First-principles data

| formula | symmetry | system | method | computed direct band gap [eV] | expt. |
|---|---|---|---|---|---|
| SrGaGeH | P3m1, trigonal | - | HSE06@PBE | 1.168 | - |
| β-Mg2Si | - | -0.75% biaxial strain parallel to (001) | r2SCAN | 2.485 | unstrained Mg2Si (antifluorite, Fm-3m): smallest direct gap = 2.27 eV (E0 transition at k = 0, tentative assignment, electroreflectance) |
| wurtzite BAs | - | - | PBEsol | 2.138 | BAs (zinc blende, F-43m): smallest direct gap = 4.12 eV (300 K, spectroscopic ellipsometry) |
| β-cristobalite SiO2 | I-42d, tetragonal | - | HSE06@PBE | 7.723 | SiO2 (P42/mnm): optical gap = 8.75 eV (single crystal, 290 K, optical absorption threshold) |
| frankdicksonite (BaF2) | - | 4 GPa | GW (G₀W₀@LDA) | 10.43 | BaF2 (fluorite, Fm-3m) at ambient pressure: smallest direct gap = 11.0 eV (single crystal, Γ15-Γ1 interband transition, above exciton peak, reflection spectra) |
| CuAu-ordered In0.5Ga0.5P | - | - | AM05 | 0.969 | In0.5Ga0.5P (alloy, F-43m): band gap = 1.9 eV (295 K) |
| matlockite-type SrFCl | P4/nmm | - | GLLB-SC | 9.967 | - |
| zincblende BeSe | - | - | GW (G₀W₀@PBE) | 5.655 | smallest direct gap = 5.5 eV (zincblende, direct gap at zone centre) |
| cubic SrF2 | Fm-3m | at 15 GPa | SCAN | 8.425 | - |
| sphalerite-type CdTe | - | - | PBEsol | 0.675 | band gap = 1.5 eV (bulk) |
| brucite MgH2O2 | P-3m1 | +3% biaxial strain in the (0001) plane | HSE06@PBE | 6.104 | - |
| Rb2PdC2 | P-3m1, trigonal | same cell size and shape as K2PdC2 | HSE06@PBE | 2.653 | unstrained Rb2PdC2 (P-3m1): smallest direct gap = 2.77 eV (powder, diffuse reflectance) |
| BeZnSTe | R3m, rhombohedral | - | PBEsol | 0.900 | - |
| wurtzite SiC | - | - | revPBE | 4.019 | SiC (cubic, F-43m): smallest direct gap = 6.0 eV (300 K) |
| RbO3Cl | R3m | on the lattice of RbO3Br | HSE06@PBE | 6.965 | - |
| antifluorite Na2Te | - | 3 GPa | PW91 | 2.384 | - |